Simulation summary

Within GGA-PBE, alpha-cristobalite silicon(IV) oxide ([110] axis strained uniaxially by +1%) (remark: doubtful: the reference from which the result counts may be unsound) is found to have an atomic volume of 14.3 A^3/atom. When unstrained SiO2 (P41212) is measured, the volume is 14.40 Å³/atom (338 K, diffraction). Within r2SCAN+rVV10, rhombohedral YBiTeSe (R3m) is found to have a near-Fermi-level density of states (DOS, window half-width ≈ 0.2 eV) of 0.485 states/eV per atom and a mean Fermi speed of 4.780 10⁵ m/s. Within GGA-PBEsol, a sheet of MnFeI4 (remark: not the ground state) is found to have a N(EF) of 0.813 states/eV per atom, a spin polarisation near the Fermi level of -99.41 % and a largest atomic spin magnetic moment of 4.364 μB. tetragonal Li2CdSiS4 (I-4) ([001] axis strained uniaxially by -3%) was studied in PBE+D3(BJ), where its computed energy band gap equals 3.34 eV. When unstrained Li2CdSiS4 (Pmn21) is measured, the band gap is 3.76 eV. chalcopyrite magnesium silicon nitride was studied in r2SCAN+D4, where its atomic volume equals 10.5 A^3/atom. Within HSE06@PBE, low kalsilite (KAlSiO4) (-1% (0001) biaxial strain) is found to have a computed energy band gap of 6.41 eV. trigonal TaSiC2 (P3m1) was studied in r²SCAN, where its near-Fermi-level density of states (DOS, window half-width ≈ 0.2 eV) equals 0.280 states/eV per atom. Within GGA-PBE, orthorhombic W2TeO9 (Cmmm) is found to have a formation energy of -1.67 eV/atom. Within GGA-PBEsol, trigonal Ru3Co6Cu5 (P3m1) is found to have an atomic volume of 11.5 A^3/atom. Hf2Zr3TaN6 (P3m1) (-4.5% biaxial strain in the (0001) plane) was studied in r²SCAN, where its atomic volume equals 10.9 A^3/atom. hexagonal WN (tungsten mononitride) (P63mc) was studied in r2SCAN+rVV10 (remark: doubtful), where its mean Fermi speed equals 4.149 10⁵ m/s. marcasite-type ruthenium diphosphide ([100] axis strained uniaxially by +1%) was studied in r²SCAN, where its electron effective mass m* equals 0.65 m₀.